- Si4TiW5 (P4/mmm, No. 123): MACE-MPA-0 (machine-learned potential) C44 53.49 GPa, Poisson's ratio (Voigt–Reuss–Hill average) 0.360, polycrystalline P-wave velocity 5.479 km/s, speed of sound (shear waves, polycrystal) 2.565 km/s, Debye temperature from elastic constants 352.3 K
- GeNb2 (P-62m, No. 189): PET-OMAD-S (machine-learned potential) C44 79.66 GPa, Poisson's ratio (Voigt–Reuss–Hill average) 0.333, polycrystalline P-wave velocity 5.528 km/s, speed of sound (shear waves, polycrystal) 2.765 km/s, Debye temperature from elastic constants 360.7 K
- CsGaNH (P3m1): PET-OMat-S (machine-learned potential) C44 31.58 GPa, Poisson's ratio (Voigt–Reuss–Hill average) 0.211, polycrystalline P-wave velocity 4.612 km/s, speed of sound (shear waves, polycrystal) 2.790 km/s, Debye temperature from elastic constants 357.2 K
- CuGeIn2Sr (I4mm, No. 107): SevenNet-l3i5 (machine-learned potential) C44 10.00 GPa, Poisson's ratio (Voigt–Reuss–Hill average) 0.376, polycrystalline P-wave velocity 3.175 km/s, speed of sound (shear waves, polycrystal) 1.415 km/s, Debye temperature from elastic constants 166.1 K
- MgCd3STe3 (P3m1): MACE-MPA-0 (machine-learned potential) C44 9.98 GPa, Poisson's ratio (Voigt–Reuss–Hill average) 0.347, polycrystalline P-wave velocity 3.292 km/s, speed of sound (shear waves, polycrystal) 1.592 km/s, Debye temperature from elastic constants 165.5 K
- CdPb4Se5 (R-3m, No. 166): PET-OMAD-S (machine-learned potential) C44 31.06 GPa, Poisson's ratio (Voigt–Reuss–Hill average) 0.330, polycrystalline P-wave velocity 3.074 km/s, speed of sound (shear waves, polycrystal) 1.550 km/s, Debye temperature from elastic constants 172.3 K
- In2LaMg6 (P4/mmm, No. 123): PET-OMat-S (machine-learned potential) C44 23.27 GPa, Poisson's ratio (Voigt–Reuss–Hill average) 0.286, polycrystalline P-wave velocity 4.192 km/s, speed of sound (shear waves, polycrystal) 2.293 km/s, Debye temperature from elastic constants 259.4 K
- Cd2Zn3Te5 (I-4m2): bond-order (force field) C44 28.08 GPa, Poisson's ratio (Voigt–Reuss–Hill average) 0.314, polycrystalline P-wave velocity 3.508 km/s, speed of sound (shear waves, polycrystal) 1.827 km/s, Debye temperature from elastic constants 195.9 K
- CsScTe2 (R-3m, No. 166): PET-MAD-S 1.6 (machine-learned potential) C44 22.34 GPa, Poisson's ratio (Voigt–Reuss–Hill average) 0.235, polycrystalline P-wave velocity 3.440 km/s, speed of sound (shear waves, polycrystal) 2.024 km/s, Debye temperature from elastic constants 202.0 K
- CaAg2GaS4 (I-42m): MACE-MPA-0 (machine-learned potential) C44 12.96 GPa, Poisson's ratio (Voigt–Reuss–Hill average) 0.338, polycrystalline P-wave velocity 4.212 km/s, speed of sound (shear waves, polycrystal) 2.082 km/s, Debye temperature from elastic constants 251.1 K
- CuMg4Tl (I422, No. 97): PET-OMat-S (machine-learned potential) C44 12.38 GPa, Poisson's ratio (Voigt–Reuss–Hill average) 0.395
- kesterite-type Cu2GeSe4Zn: DFT-PBEsol C44 40.31 GPa, Poisson's ratio (Voigt–Reuss–Hill average) 0.315, polycrystalline P-wave velocity 4.398 km/s, speed of sound (shear waves, polycrystal) 2.286 km/s, Debye temperature from elastic constants 274.4 K; vs experimental value: Cu2GeSe4Zn (I-42m): Debye temperature = 260 K (polycrystal, from elastic constants, from ultrasonic pulse-echo speeds of sound)
- GeZn2 (Fm-3m, No. 225): DFT-PBEsol C44 19.82 GPa, Poisson's ratio (Voigt–Reuss–Hill average) 0.405, polycrystalline P-wave velocity 3.798 km/s, speed of sound (shear waves, polycrystal) 1.518 km/s, Debye temperature from elastic constants 197.2 K
- LaZn4Si3 (P4/mmm): PET-OMat-S (machine-learned potential) C44 55.66 GPa, Poisson's ratio (Voigt–Reuss–Hill average) 0.293, polycrystalline P-wave velocity 4.828 km/s, speed of sound (shear waves, polycrystal) 2.614 km/s, Debye temperature from elastic constants 329.6 K
- Ba4BiBrSTe (I-4m2, No. 119): MACE-MPA-0 (machine-learned potential) C44 12.35 GPa, Poisson's ratio (Voigt–Reuss–Hill average) 0.248, polycrystalline P-wave velocity 3.146 km/s, speed of sound (shear waves, polycrystal) 1.820 km/s, Debye temperature from elastic constants 174.2 K
- Al2RuTi (F-43m, No. 216): DFT (LDA) C44 122.7 GPa, Poisson's ratio (Voigt–Reuss–Hill average) 0.356
- Ga2Pd (Fm-3m, No. 225): DFT-HSE06 C44 23.84 GPa, Poisson's ratio (Voigt–Reuss–Hill average) 0.414, polycrystalline P-wave velocity 4.089 km/s, speed of sound (shear waves, polycrystal) 1.563 km/s, Debye temperature from elastic constants 203.5 K
- GeIKO6 (P312, No. 149): MACE-MPA-0 (machine-learned potential) C44 11.84 GPa, Poisson's ratio (Voigt–Reuss–Hill average) 0.277, polycrystalline P-wave velocity 4.595 km/s, speed of sound (shear waves, polycrystal) 2.553 km/s, Debye temperature from elastic constants 338.3 K
- Cs3H4KPt2 (P-4m2, No. 115): PET-OMAD-S (machine-learned potential) C44 0.32 GPa, Poisson's ratio (Voigt–Reuss–Hill average) 0.392
- As5In4Y (I-4m2, No. 119): PET-OMat-S (machine-learned potential) C44 6.93 GPa, Poisson's ratio (Voigt–Reuss–Hill average) 0.382, polycrystalline P-wave velocity 3.582 km/s, speed of sound (shear waves, polycrystal) 1.565 km/s, Debye temperature from elastic constants 168.2 K
- Li3TaTe4 (P-43m, No. 215): DFT-PBEsol C44 1.32 GPa, Poisson's ratio (Voigt–Reuss–Hill average) 0.315
- GaRu3Ti2 (P4/mmm, No. 123): DFT-HSE06 C44 91.55 GPa, Poisson's ratio (Voigt–Reuss–Hill average) 0.288, polycrystalline P-wave velocity 6.544 km/s, speed of sound (shear waves, polycrystal) 3.571 km/s, Debye temperature from elastic constants 492.6 K
- NbNiSn (F-43m, No. 216): DFT-PBEsol C44 64.71 GPa, Poisson's ratio (Voigt–Reuss–Hill average) 0.308, polycrystalline P-wave velocity 5.412 km/s, speed of sound (shear waves, polycrystal) 2.849 km/s, Debye temperature from elastic constants 366.0 K
- Ag2Al2La (I4/mmm, No. 139): SevenNet-l3i5 (machine-learned potential) C44 28.08 GPa, Poisson's ratio (Voigt–Reuss–Hill average) 0.374, polycrystalline P-wave velocity 3.956 km/s, speed of sound (shear waves, polycrystal) 1.775 km/s, Debye temperature from elastic constants 213.2 K
- SnHgS2 (R-3m): DFT-PBEsol C44 4.94 GPa, Poisson's ratio (Voigt–Reuss–Hill average) 0.278
- Sn2Ge5Pb (R3m): PET-MAD-S 1.6 (machine-learned potential) C44 21.65 GPa, Poisson's ratio (Voigt–Reuss–Hill average) 0.295, polycrystalline P-wave velocity 3.687 km/s, speed of sound (shear waves, polycrystal) 1.989 km/s, Debye temperature from elastic constants 216.6 K
- Y3ScPt4 (P4/mmm): PET-OMat-S (machine-learned potential) C44 37.33 GPa, Poisson's ratio (Voigt–Reuss–Hill average) 0.342, polycrystalline P-wave velocity 3.920 km/s, speed of sound (shear waves, polycrystal) 1.922 km/s, Debye temperature from elastic constants 234.6 K
- LuSi2SrZn2 (P-3m1, No. 164): MACE-MPA-0 (machine-learned potential) C44 42.08 GPa, Poisson's ratio (Voigt–Reuss–Hill average) 0.223, polycrystalline P-wave velocity 4.583 km/s, speed of sound (shear waves, polycrystal) 2.736 km/s, Debye temperature from elastic constants 326.4 K
- VRh2Pt (P4/mmm): PET-OMAD-S (machine-learned potential) C44 190.0 GPa, Poisson's ratio (Voigt–Reuss–Hill average) 0.254, polycrystalline P-wave velocity 5.885 km/s, speed of sound (shear waves, polycrystal) 3.379 km/s, Debye temperature from elastic constants 468.4 K
- Au2BaMg2 (I4/mmm, No. 139): PET-OMat-S (machine-learned potential) C44 20.85 GPa, Poisson's ratio (Voigt–Reuss–Hill average) 0.333, polycrystalline P-wave velocity 2.953 km/s, speed of sound (shear waves, polycrystal) 1.477 km/s, Debye temperature from elastic constants 166.7 K
- AsGaO3 (R3m, No. 160): DFT-PBEsol C44 8.67 GPa, Hill-averaged shear modulus G_H 21.01 GPa, Hill-averaged Young's modulus 58.68 GPa, Poisson's ratio (Voigt–Reuss–Hill average) 0.396, polycrystalline P-wave velocity 4.897 km/s, speed of sound (shear waves, polycrystal) 2.029 km/s
- Cd5S5SeZn (P3m1, No. 156): Stillinger-Weber (force field) C44 37.33 GPa, Poisson's ratio (Voigt–Reuss–Hill average) 0.237, polycrystalline P-wave velocity 4.899 km/s, speed of sound (shear waves, polycrystal) 2.877 km/s, Debye temperature from elastic constants 326.9 K